{"formula": "MgZnO2", "sg": "P3m1", "xc": "rigid-ion Morse (force field)", "remark": "without LO-TO splitting", "maximum zone-center phonon frequency (no LO-TO splitting) [cm⁻¹]": 637}
{"formula": "alpha-LiH2N", "case": "pressurized to 2 GPa", "xc": "GGA-PBEsol", "remark": "without LO-TO splitting", "maximum zone-center phonon frequency (no LO-TO splitting) [cm⁻¹]": 3388, "experiment": "LiH2N (tetragonal lithium amide, I-4) at ambient pressure: highest zone-centre phonon = 3324 cm⁻¹ (powder, Raman microscopy)"}